First-principles data

## cubic WNiPb2O6 [Fm-3m], under uniaxial strain of -1% in the [001] direction
r2SCAN meta-GGA results
largest spin moment on one atom: 1.699 μB
energy relative to the unstrained cell: 0.716 meV/atom
uniaxial stress, positive in tension: -1.687 GPa

## rhombohedral CrTiO3 [R3c]
DFT-LDA results
largest spin moment on one atom: 2.174 μB

## tetragonal RuSnSr2O6 [I4/m]
r2SCAN meta-GGA results
largest spin moment on one atom: 1.499 μB

## SrLaFeO4 [Cmcm]
PBE+U results
largest spin moment on one atom: 4.180 μB
lab value: SrLaFeO4 (K2NiF4 type, I4/mmm): ordered moment 4.96 μB (single crystal, for Fe)

## tetragonal MnK2F4 [I4/mmm]
HSE06 hybrid DFT results
largest spin moment on one atom: 4.216 μB
lab value: ordered moment 4.54 μB (K2NiF4 type, single crystal, for Mn, 4.2 K, neutron scattering)

## Bi2FeScO6 [P4/mmm]
HSE06 hybrid DFT results
largest spin moment on one atom: 2.446 μB

## monoclinic Cr3V5Li4O16 [Cm]
PBE+U results
largest spin moment on one atom: 2.940 μB

## monoclinic FeLiS2O8 [C2/m], (100)-plane biaxial strain: +1.5%
PBE+U results
largest spin moment on one atom: 4.177 μB
lab value: unstrained FeLiS2O8 (P21/c): ordered moment 4.33 μB (for Fe, 1.85 K, neutron powder diffraction)

## rhombohedral Ti3CoO7 [R-3]
r2SCAN meta-GGA results
largest spin moment on one atom: 2.650 μB

## orthorhombic MnLi2OF4 [Cmc21]
PBE+U results
largest spin moment on one atom: 3.020 μB

## Ni3TeO6 [R3], spins alternating (10-10) planes
DFT (PBE) results
largest spin moment on one atom: 1.682 μB
lab value: Ni3TeO6 (R3): ordered moment 2.03 μB (for Ni, neutron powder diffraction)

## Cs2Cr2Sb2O7 [C2/m]
r2SCAN meta-GGA results
largest spin moment on one atom: 2.680 μB

## rhombohedral CrNaSe2 [R-3m], (0001)-plane biaxial strain: +3%
DFT-LDA results
largest spin moment on one atom: 2.924 μB
energy relative to the unstrained cell: 12.64 meV/atom
mean in-plane stress, positive in tension: 3.422 GPa
lab value: unstrained CrNaSe2 (R-3m): ordered moment 2.3 μB (for Cr, neutron diffraction)

## K3VO3 [P213]
PBE+U results
largest spin moment on one atom: 0.000 μB

## trigonal CrLiTe2 [P-3m1]
rSCAN results
largest spin moment on one atom: 3.268 μB
lab value: ordered moment 2.36 μB (for Cr, 4 K, neutron powder diffraction)

## monoclinic Ba2H6CoO6 [P21/c], (010)-plane biaxial strain: +1.2%
DFT (PBE) results
largest spin moment on one atom: 2.440 μB
energy relative to the unstrained cell: 0.606 meV/atom
mean in-plane stress, positive in tension: 0.712 GPa

## CoMgCr4O8 [F-43m]
r2SCAN meta-GGA results
remark: not the ground state
largest spin moment on one atom: 2.908 μB

## tetragonal VTa2O6 [P42/mnm], antiferromagnetic order between adjacent (001) planes
BLYP results
largest spin moment on one atom: 1.774 μB

## triclinic Ti2ZnFeO6 [P1]
PBE+U results
largest spin moment on one atom: 3.730 μB

## LiFePO4 [I-4], spins ferromagnetic
PBEsol+U results
remark: doubtful: the cell isn't fully relaxed
largest spin moment on one atom: 3.354 μB
lab value: LiFePO4 (olivine, Pnma): ordered moment 3.93 μB (single crystal, for Fe, 10 K, single-crystal neutron diffraction)

## triclinic NiLa2SiO6 [P-1]
PW91 results
largest spin moment on one atom: 1.564 μB

## cubic Co3O4
PBE+U results
remark: not the ground state
largest spin moment on one atom: 2.974 μB
lab value: ordered moment 3.4 μB (spinel, for Co, neutron diffraction)

## FeMnSSe, sheet
HSE06 hybrid DFT results
remark: doubtful
largest spin moment on one atom: 3.882 μB

## Mo3CrN4 [C2/m], at 5 GPa
HSEsol results
largest spin moment on one atom: 2.198 μB